| formula | space group | case | functional | remark | result | experimental value |
|---|---|---|---|---|---|---|
| monoclinic BiP<sub>9</sub> | P2<sub>1</sub>/c | - | HSE06 | - | formation energy 0.03 eV/atom | - |
| tetragonal CsZr<sub>6</sub>Te<sub>2</sub> | I4/mmm | - | r2SCAN+rVV10 | - | G 33 GPa; Young's modulus E 86 GPa | - |
| orthorhombic NbV<sub>3</sub>O<sub>10</sub> | Pmn2<sub>1</sub> | - | r²SCAN | - | magnetic moment per atom 0.00 μB per atom | - |
| SmAu₄Si₂ (samarium gold silicide) | Cmmm | - | r²SCAN | 4f moments left out | magnetic moment per atom 0.00 μB per atom | - |
| trigonal BaMn<sub>2</sub>Bi<sub>2</sub> | P-3m1 | - | r2SCAN+rVV10 | - | cell volume per atom 31.6 Å³ per atom | - |
| tetragonal Fe<sub>2</sub>Pd<sub>2</sub>Pt | I4/mmm | - | r²SCAN | - | magnetic moment per atom 1.47 μB per atom | - |
| Rb2SrTaO3F3 | R3m | - | r²SCAN | - | G 35 GPa; Young's modulus E 90 GPa | - |
| Zr2InN | P63/mmc | - | r²SCAN | - | mass density 7.40 g/cc; energy above the convex hull of competing phases -18 meV atom⁻¹; atomization energy per atom 5.87 eV/atom; DOS(E<sub>F</sub>) 0.40 per eV per atom | density = 7.53 g/cm³ (theoretical density from lattice parameters) |
| rhombohedral CsScTe<sub>2</sub> | R-3m | - | HSE06 | - | cell volume per atom 36.0 Å³ per atom | - |
| Li2Mg3SnP4 | P-3m1 | - | r²SCAN | - | formation energy -0.62 eV/atom | - |
| hexagonal Cr<sub>2</sub>(TeO<sub>3</sub>)<sub>3</sub> | P6<sub>3</sub>/m | - | r²SCAN | - | computed energy gap 2.86 eV | - |
| tetragonal KLi<sub>2</sub>Ba<sub>2</sub>F<sub>7</sub> | I4/mmm | - | HSE06 | - | computed smallest direct band-gap energy E<sub>g</sub>,dir 8.16 eV | - |
| orthorhombic gadolinium nickelate (GdNiO<sub>3</sub>) | Pnma | - | r2SCAN+U | the magnetic order is undecided | maximum local magnetic moment 6.86 μ_B; μ_0M_s 1.72 T; lowest energy among non-FM spin configurations, referenced to FM 1 meV per magnetic atom | saturation moment per atom = 1.5 μB (powder, in a saturating field, 2 K, magnetization to 14 T) |
| hexagonal Ti<sub>3</sub>AlSnB<sub>3</sub> | P-6m2 | - | r²SCAN | - | computed energy gap 0.00 eV | - |
| Bi14WO24 | P1 | - | HSE06 | - | computed energy gap 3.80 eV | - |
| CoNiSi2 | R3 | - | r²SCAN | - | bulk elastic modulus 228 GPa | - |
| wurtz-stannite Cu<sub>2</sub>CdSiS<sub>4</sub> | - | vacancy on the S sublattice | the study of a defect in HSE06 (with r2SCAN+rVV10's lattice and size correction) | - | donor level below the CBM (HSE06) 2.21 eV; HSE06 defect acceptor level above the VBM 1.97 eV; depth of the deepest anion vacancy level from the nearest band edge (HSE06) 0.43 eV | - |
| monoclinic BeGaAlSiN<sub>4</sub> | Pc | - | r²SCAN | - | bulk elastic modulus 218 GPa | - |
| orthorhombic CaY<sub>4</sub>AgSiBi | Fmmm | - | PBEsol | - | formation energy -0.59 eV/atom | - |
| orthorhombic NaLi<sub>8</sub>Co<sub>12</sub>Al<sub>15</sub> | Cmmm | - | r²SCAN | the magnetic order is undecided | magnetic moment per atom 0.00 μB per atom | - |
| orthorhombic RaAgBiTe<sub>3</sub> | Cmcm | neutral vacancy on the Ra sublattice | r2SCAN+rVV10 | - | change in total supercell magnetisation on introducing a vacancy 0.00 μ_B | - |
| Pt7AuSb16 | P-1 | - | r2SCAN+rVV10 | - | bulk elastic modulus 117 GPa | - |
| TaVO2F6 | Amm2 | - | HSE06 | - | computed energy gap 4.14 eV | - |
| orthorhombic TmRhGe | Pnma | - | r²SCAN | - | cell volume per atom 18.0 Å³ per atom | - |